Calculated properties

r2SCAN run on CaNiSn (P4/nmm) (remark: without LO-TO splitting) finished: highest Γ-point phonon frequency = 200 cm⁻¹
HSE06 run on Al2SiTe (I-42d), +1.5% shear strain between [001] and [100] (remark: without LO-TO splitting) finished: highest Γ-point phonon frequency = 475 cm⁻¹
HSE06 run on Hf2MnAu (P4/mmm), on the lattice of Hf2MoAu (remark: without LO-TO splitting) finished: highest Γ-point phonon frequency = 220 cm⁻¹
PET-MAD-S 1.6 (machine-learned potential) run on CaInSeS (R3m) (remark: without LO-TO splitting) finished: highest Γ-point phonon frequency = 224 cm⁻¹
PET-MAD-S 1.6 (machine-learned potential) run on BeCdZn2S4 (Cm) (remark: without LO-TO splitting) finished: highest Γ-point phonon frequency = 560 cm⁻¹
HSE06 run on LaHgSi (I41md) (remark: without LO-TO splitting) finished: highest Γ-point phonon frequency = 321 cm⁻¹
PBEsol run on Mg4AuCu (I422) (remark: without LO-TO splitting) finished: highest Γ-point phonon frequency = 264 cm⁻¹
PBEsol run on Y6Co4NiPd (I4/mmm), [100] axis strained by +2.4%, remaining dimensions unchanged (remark: without LO-TO splitting) finished: highest Γ-point phonon frequency = 197 cm⁻¹
PBEsol run on CuAu-ordered copper indium diselenide, (001) biaxial strain, ε = -3% (remark: without LO-TO splitting) finished: highest Γ-point phonon frequency = 219 cm⁻¹; vs experiment: unstrained CuInSe2 (I-42d): highest zone-centre phonon 212 cm⁻¹ (unpolarised far-infrared reflectivity)
PET-OMat-S (machine-learned potential) run on LaPdNiZn (R3m) (remark: without LO-TO splitting) finished: highest Γ-point phonon frequency = 212 cm⁻¹
PBEsol run on spinel zinc gallate, pressurized to 3 GPa (remark: without LO-TO splitting) finished: highest Γ-point phonon frequency = 701 cm⁻¹; vs experiment: ZnGa2O4 (Fd-3m) at ambient pressure: highest zone-centre phonon 706 cm⁻¹ (powder, Raman)
r2SCAN run on antifluorite dimagnesium carbide, (001) biaxial strain, ε = +3% (remark: without LO-TO splitting) finished: highest Γ-point phonon frequency = 384 cm⁻¹
rVV10 run on GaCl2I (P-1), pressurized to 2 GPa (remark: without LO-TO splitting) finished: highest Γ-point phonon frequency = 390 cm⁻¹
HSE06 run on RbY2AgS4 (P-6m2) (remark: without LO-TO splitting) finished: highest Γ-point phonon frequency = 321 cm⁻¹
PET-OMat-S (machine-learned potential) run on HfTaAsP (P63mc) (remark: without LO-TO splitting) finished: highest Γ-point phonon frequency = 396 cm⁻¹
PBEsol run on Y6C3Se2S (C2/m), pressurized to 4.5 GPa (remark: without LO-TO splitting) finished: highest Γ-point phonon frequency = 474 cm⁻¹
PBEsol run on KNa2ZnH5 (Immm), -1.5% (001) biaxial strain, out-of-plane dimension fixed (remark: without LO-TO splitting) finished: highest Γ-point phonon frequency = 1363 cm⁻¹
PBEsol run on Cu2SiO3 (Cmc21) (remark: without LO-TO splitting) finished: highest Γ-point phonon frequency = 1152 cm⁻¹
PBEsol run on LaFeCoP2 (I-4m2) (remark: without LO-TO splitting) finished: highest Γ-point phonon frequency = 419 cm⁻¹
PBEsol run on RbIBr2 (R-3m), on the lattice of KIBr2 (remark: without LO-TO splitting) finished: highest Γ-point phonon frequency = 172 cm⁻¹
HSE06 run on CaAg2GaGe (I4mm) (remark: without LO-TO splitting) finished: highest Γ-point phonon frequency = 231 cm⁻¹
r2SCAN run on CuAl2Se3I (Cm), at 8 GPa (remark: without LO-TO splitting) finished: highest Γ-point phonon frequency = 428 cm⁻¹
optB88-vdW run on BaZnSi (P-6m2) (remark: without LO-TO splitting) finished: highest Γ-point phonon frequency = 251 cm⁻¹
optB88-vdW run on niobium monosulfide (NbS) (Pm-3m) (remark: without LO-TO splitting) finished: highest Γ-point phonon frequency = 376 cm⁻¹
r2SCAN run on ordered CdBeS1.5Se0.5 (Amm2), pressurized to 5 GPa (remark: without LO-TO splitting) finished: highest Γ-point phonon frequency = 567 cm⁻¹
PET-OMat-S+D3(BJ) (machine-learned potential) run on ordered Cd0.6Hg0.4Te (Imm2) (remark: without LO-TO splitting) finished: highest Γ-point phonon frequency = 150 cm⁻¹
PBEsol run on Sr2ZrTiO6 (C2/m), +1.6% biaxial strain in the (001) plane, other dimensions held (remark: without LO-TO splitting) finished: highest Γ-point phonon frequency = 773 cm⁻¹
HSE06 run on AuHg2AlS4 (I-42m) (remark: without LO-TO splitting) finished: highest Γ-point phonon frequency = 416 cm⁻¹
PET-OMat-S (machine-learned potential) run on MgLaRu2Ge2 (P4mm) (remark: without LO-TO splitting) finished: highest Γ-point phonon frequency = 258 cm⁻¹
HSE06 run on yttrium indium oxide (YInO3) (Pnma), (001) biaxial strain, ε = +3% (remark: without LO-TO splitting) finished: highest Γ-point phonon frequency = 617 cm⁻¹; vs experiment: unstrained YInO3 (P63cm): highest zone-centre phonon 611 cm⁻¹ (powder, 295 K, Raman)
r2SCAN run on Ga4GeBi2Se (I-42m) (remark: without LO-TO splitting) finished: highest Γ-point phonon frequency = 250 cm⁻¹
HSE06 run on Zn2Si (Fm-3m) (remark: without LO-TO splitting) finished: highest Γ-point phonon frequency = 231 cm⁻¹